DFT results

| compound | space group | case | functional | remark | E_vac − E_VBM [eV] | lab value |
|---|---|---|---|---|---|---|
| SnSi3H | - | two-dimensional (2D) nanosheet, F-terminated in place of the outermost H | r²SCAN | - | 6.77 | - |
| TlVC2(11-20) | No. 160 | 5.2 Å thick layer | LDA | - | 4.60 | - |
| BaCuGaP2 | I-4m2 | (100) surface, 7.9 Å film | PBE | - | 3.64 | - |
| AlCl3 | No. 12 | two-dimensional (2D) nanosheet, 4 ML | r2SCAN+D3(BJ) | - | 8.14 | - |
| CdIn4As4S(11-20) | No. 160 | 6.5 Å thick layer | HSE06 | - | 5.40 | - |
| α-Li2O(1 1 1) | - | 15.9 Å thick layer | PBE+D3(BJ) | - | 3.88 | - |
| Al2BAs3(11-20) | No. 156 | 9.5 Å thick layer | PBE | - | 4.97 | - |
| chalcopyrite CuAlS2(1 1 0) | - | 7.5 Å thick layer | PBE | - | 5.53 | - |
| B1 CaSe(0 0 1) | - | 5.9 Å thick layer | HSE06@PBE | - | 5.49 | - |
| K2PdC2(11-20) | No. 164 | 10.4 Å thick layer | PBE | - | 2.63 | - |
| α-quartz SiO2(0001) | - | 9.1 Å thick layer | WC | - | 8.43 | SiO2 (amorphous): ionisation energy 9.4 eV |
| Na2S | Fm-3m | (110) surface, 20.3 Å film | PBE | - | 4.61 | - |
| LaY4N5 | R-3m | (11-20) surface, 7.0 Å film | PBE | - | 2.74 | - |
| ZrO2 | - | slab cut parallel to the (100) plane, with a thickness of about 7 Å | rev-vdW-DF2 | - | 6.09 | - |
| SnGe2N4 | P21/m | (010) surface, 8.0 Å film | SCAN | - | 6.00 | - |
| CdHgZnS3 | P3m1 | (11-20) surface, 8.0 Å film | PBE | - | 5.87 | - |
| Al3BN4 | - | two-dimensional (2D) nanosheet | HSE06@PBE | - | 6.22 | - |
| ScAlO3(11-20) | No. 148 | 5.0 Å thick layer | r²SCAN | - | 6.43 | - |
| zinc-blende AlP(1 1 0) | No. 216 | 9.7 Å thick layer | PBEsol | - | 5.72 | - |
| alpha-CdSO4(1 0 0) | - | 16.3 Å thick layer | r2SCANh+D4 | - | 8.61 | - |
| Mg3SSe2(11-20) | No. 156 | 8.3 Å thick layer | PBE | - | 6.24 | - |
| α-SnO | P4/nmm | sheet, 4 layers | PBE+D3(BJ) | - | 4.20 | SnO (P4/nmm): ionisation energy 4.65 eV (film, p-type, measured in air, photoelectron spectroscopy in air) |
| KH2N(1 0 0) | No. 138 | 5.0 Å thick layer | r²SCAN | - | 3.60 | - |
| Bi3SbTe6 | Pm | sheet, 3 layers | HSE06@PBE | doubtful | 4.95 | - |
| ordered Cd0.5Zn0.5Te(1 1 0) | No. 122 | 6.7 Å thick layer | PBE | - | 5.29 | - |
| CdZnSSe | P3m1 | (11-20) surface, 8.0 Å film | HSE06@PBE | - | 6.49 | - |
| LiNbO3(0 0 1) | No. 15 | 9.8 Å thick layer | PBEsol | - | 6.27 | - |
| Bi2Te3 | No. 166 | two-dimensional (2D) nanosheet, 1L | HSE06@PBE | - | 5.61 | Bi2Te3 (R-3m): ionisation energy 5.3 eV (photoemission threshold) |
| zinc-blende SiC(1 1 0) | - | d_slab = 4.6 Å, hydrogen termination | HSE06@PBE | - | 5.88 | - |
| TiSiO4 | Pmn21 | (100) surface, 8.5 Å film | HSEsol | - | 7.45 | - |
| SnGeTeSe | - | sheet | HSE06 | doubtful | 4.86 | - |
| Sb2Se3 | No. 62 | two-dimensional (2D) nanosheet, 1L | HSE06@PBE | - | 5.45 | Sb2Se3 (orthorhombic, Pbnm setting, Pnma): ionisation energy 5.13 eV ((100) face, XPS valence band edge and secondary electron cut-off) |